When NaBiS2 (alloy, Fm-3m) is measured, the band gap is 1.4 eV (nanostructure, optical absorption). DFT-HSE06 predicts that NaBiS₂ (sodium bismuth sulfide) in #166 has a computed lowest direct band-gap energy E_dir of 2.283 eV.